According to r2SCAN, CrRhGe [P-62m] has a volume of 15 Å³/atom. According to r2SCAN, Mo2C [P-31m] has a volume of 12 Å³/atom. According to r2SCAN, BaFeAs2 [Imm2] has a volume of 25 Å³/atom. At the r2SCAN level, TiTcO4 [P21/c] shows a volume of 11 Å³/atom. At the r2SCAN+rVV10 level, Cu3Sb2 [Pnma] shows a volume of 18 Å³/atom. In the lab, Cr2O3 (R-3c) shows a volume of 9.64 Å³/atom (diffraction). At the PBEsol level, alpha-Cr2O3 shows a volume of 9 Å³/atom. According to r2SCAN, In5Si2 [P-3m1] has a volume of 25 Å³/atom. According to r2SCAN, MgInSi [Pnma] has a volume of 21 Å³/atom. Experimentally, CdCN2 (R-3m) has a volume of 13.10 Å³/atom (diffraction). At the r2SCAN level, CdCN2 [R-3m] shows a volume of 13 Å³/atom. Experimentally, MgSiO3 (Pbca) has a volume of 10.42 Å³/atom (diffraction). At the r2SCAN level, MgSiO3 [R-3] (treated as non-magnetic) shows a volume of 14 Å³/atom. At the r2SCAN+U level, TiSbO2 [C2/c] shows a volume of 16 Å³/atom. As measured, BiInO3 (Pna21) has a volume of 13.99 Å³/atom (diffraction). At the r2SCANh level, orthorhombic perovskite BiInO3 [Pna21] shows a volume of 14 Å³/atom. According to r2SCAN, YIn3O6 [P31m] has a volume of 14 Å³/atom. According to r2SCAN, ScZn2Ge3 [R-3m] has a volume of 20 Å³/atom. According to r2SCAN, BaCr2Te4 [R-3m] has a volume of 31 Å³/atom. At the r2SCAN level, Nb2MoZn6 [P3m1] shows a volume of 14 Å³/atom. According to r2SCAN, CoGa6O [P-1] has a volume of 16 Å³/atom. According to r2SCAN, Cr4GaGeC2 [P63/mmc] has a volume of 12 Å³/atom. According to r2SCAN, MoB2O6 [P1] has a volume of 13 Å³/atom. According to r2SCAN, Cu2NbO3 [P4/nmm] has a volume of 11 Å³/atom. According to r2SCAN+rVV10, SiN2O7 [Pc] has a volume of 13 Å³/atom. As measured, MgCrF6 (R-3) has a volume of 12.29 Å³/atom (diffraction). According to r2SCAN+U, MgCrF6 [R-3] has a volume of 12 Å³/atom. Experimentally, NbN (P63/mmc) has a volume of 10.55 Å³/atom (diffraction). At the r2SCAN level, anti-NiAs-type NbN shows a volume of 11 Å³/atom. At the r2SCAN level, WMnCo2 [Fm-3m] shows a volume of 13 Å³/atom. At the r2SCAN+rVV10 level, LaCuSiTe4 [P-1] shows a volume of 30 Å³/atom. At the r2SCAN level, Cu7O4(AsO4)2 [P-1] shows a volume of 11 Å³/atom. At the r2SCAN level, La2NbO5 [P4mm] shows a volume of 18 Å³/atom. At the r2SCAN level, Ga2RuO6 [P42/mnm] shows a volume of 10 Å³/atom. According to r2SCAN+rVV10, Si2Se3 [P-1] has a volume of 28 Å³/atom. According to r2SCAN+rVV10, CoRuWTe6 [Pnma] has a volume of 23 Å³/atom. According to r2SCAN, Ni3In2O6 [C2/m] has a volume of 11 Å³/atom. According to r2SCAN, Sr3MoTe5 [P-1] has a volume of 35 Å³/atom.